Simulation summary

## Be$_3$O$_6$Te (R$\bar{3}$)
r²SCAN results
D$_{calc}$: 3.77 g/cm^3
signed distance to the hull of all other phases (positive above): 258 meV atom⁻¹
cohesive energy per atom: 5.03 eV/atom

## BeCrLuO$_4$ (Pnma)
r²SCAN results
bulk modulus K: 170 GPa

## As$_4$O$_{12}$Si$_3$ (C2)
r2SCAN+rVV10 results
volume: 14 Å^3/atom

## Zr3Nb2N6 (P63/mmc)
HSE06 results
calculated energy gap: 0.0 eV

## ordered W$_{0.5}$Mo$_{0.5}$O$_3$ (Fm$\bar{3}$m)
r2SCAN+U results
modulus of elasticity in shear: 128 GPa
modulus of elasticity: 325 GPa

## O$_3$SiTl$_2$ (Cmc2$_1$)
DD-RSH-CAM with spin-orbit coupling results
calculated minimum direct energy gap less the fundamental gap with the dielectric-dependent range-separated hybrid DD-RSH-CAM: 0.18 eV

## AgCu3O2 (Ibam)
r2SCAN+U results
formation energy: -0.5 eV/atom

## AlSbO4 (Cmmm), temperature: 300
r²SCAN results
maximum directional lattice thermal conductivity at 300 K from the Boltzmann transport equation with r2SCAN: 57.86 W m⁻¹ K⁻¹
Tr(κ$_L$)/3 of the isotopically pure material at 300 K (BTE, r2SCAN functional): 44.65 W m⁻¹ K⁻¹
Γ$_{4ph}$/Γ$_{total}$ of heat-carrying phonons at 300 K (r2SCAN, BTE): 2.5 %
phonon mean-free-path at a normalised accumulated thermal conductivity of 0.5 at 300 K (Peierls–Boltzmann equation, r²SCAN): 72.4 nm
a-axis lattice thermal conductivity at 300 K (r2SCAN, phonon BTE): 28.42 W m⁻¹ K⁻¹
lattice thermal conductivity along the b axis at 300 K (BTE, r2SCAN): 46.25 W m⁻¹ K⁻¹

## MoSi$_3$Tc$_4$(211) (I4/mcm)
r²SCAN results
electron work function: 4.6 eV

## AlBrS (P2$_1$3), temperature: 300
Boltzmann equation in PET-MAD, on a structure that the potential relaxed and DFT didn't results
ratio of coherences' conductivity κ$_C$ to total lattice thermal conductivity at 300 K (Boltzmann equation, machine-learned force field): 34.00 %
MLIP-BTE ratio of four-phonon to total scattering for heat-conducting modes at T = 300 K: 13.0 %
cutoff MFP giving half of the total lattice thermal conductivity at 300 K by the BTE with a machine-learned force field: 11.2 nm
κ$_L$ along a at 300 K (MLIP, BTE): 0.44 W m⁻¹ K⁻¹
lattice thermal conductivity κ$_b$ at 300 K from BTE calculations with an ML potential: 0.44 W m⁻¹ K⁻¹
c-axis κ$_{lat}$ at 300 K from Boltzmann transport with a machine-learned force field: 0.44 W m⁻¹ K⁻¹

## N$_{13}$Si$_4$Ti$_7$ (R$\bar{3}$m)
r²SCAN results
lowest of the three principal plasma energies: 0.01 eV
solar absorptance of a flat surface: 49 %
visible light transmittance of a film 200 nm thick: 3 %
R at 555 nm: 19 %
555 nm reflectivity contrast between light polarizations: 7 points

## Rh2O3(II)-type aluminum oxide
r²SCAN results
volume: 8 Å^3/atom
expt.: Al2O3 (R-3c): volume 8.50 Å³/atom (diffraction)

## 3R-molybdenum ditelluride, carriers: holes, per-atom: 0.05
r²SCAN results
SC transition temperature (r2SCAN, hole-doped, 0.05 h⁺/atom): 3.8 K
superconducting T$_c$ from an anisotropic r2SCAN calculation at a hole concentration of 0.05 per atom: 4.8 K
e-ph coupling parameter for 0.05 doped holes per atom using the r²SCAN functional: 0.92
ω$_{log}$ (r2SCAN, 0.05 holes/atom): 5.9 meV
expt.: MoTe2 (1T', low-temperature non-centrosymmetric phase, Pmn21): superconducting temperature 0.1 K

## AlIr$_3$Si$_3$ (P4$_1$2$_1$2)
r²SCAN results
formation energy: -0.7 eV/atom

## RbSb$_2$Zn$_2$ (I4/mmm), temperature: 300
PET-MAD, anharmonic (SCPH), on a structure that the potential relaxed and DFT didn't results
lowest static phonon frequency in the supercell at 300 K (SCPH, machine-learned potential): 16 cm^-1
lowest static phonon frequency among unit-cell-doubling modes at 300 K from SCPH using a machine-learning interatomic potential: 25 cm^-1
anharmonicity score σ^A with quantum zero-point fluctuations at 300 K from SCPH using an MLIP: 0.33
F$_{vib}$(300 K, SCPH, MLIP): -66.4 meV atom⁻¹
minimum T with no imaginary phonon modes (SCPH + MLIP): 0.0 K
σ^A (300 K, SCPH, MLIP, no zero-point motion): 0.33

## La$_2$N$_3$NbO$_3$Ti (Pm), gap: HSE06, wavelength: 633, height: 127
MPB, on r2SCAN with the gap of HSE06 results
minimum pitch between two waveguides at 633 nm: 541 nm

## BaGe$_3$Ru (I4mm)
r²SCAN results
modulus of elasticity in shear: 30 GPa
modulus of elasticity: 79 GPa

## B$_2$CrNiO$_6$ (R$\bar{3}$)
r2SCAN+U results
D$_{calc}$: 4.40 g/cm^3

## Fe$_8$Ru$_2$Si$_9$Ti (R$\bar{3}$m), spin-orbit: if heavy
r2SCAN with the coupling to phonons results
r2SCAN electronic specific heat coefficient γ, including any spin-orbit correction: 4.96 mJ/(mol K²)

## ordered Hf$_{0.75}$Zr$_{0.25}$N (P6$_3$/mmc)
r²SCAN results
D$_{calc}$: 12.08 g/cm^3
signed distance to the hull of all other phases (positive above): 30 meV atom⁻¹
cohesive energy per atom: 7.41 eV/atom
density of states at the Fermi level: 0.21 per eV per atom

## WSeS (P-6m2), carriers: holes
a thermal average over PBEsol's bands (fitted to HSE06's) results
valence-band conductivity effective mass based on HSE06 bands: 0.606 m_0

## Al$_4$B$_6$O$_{15}$ (R3)
r2SCAN, at 300 K with vibrations results
mean atomic volume at T = 300 K (r²SCAN, lattice vibrations included): 9.90 Å^3/atom

## ordered GeSe$_{0.875}$S$_{0.125}$ (P$\bar{1}$)
a fit to the RPA's screening (on r2SCAN's bands) results
screening wavenumber: 1.22 Å⁻¹

## GaO (gallium monoxide) (P4$_2$/m)
r²SCAN results
clamped-ion permittivity ε$_∞$ computed with the r2SCAN functional: 3.77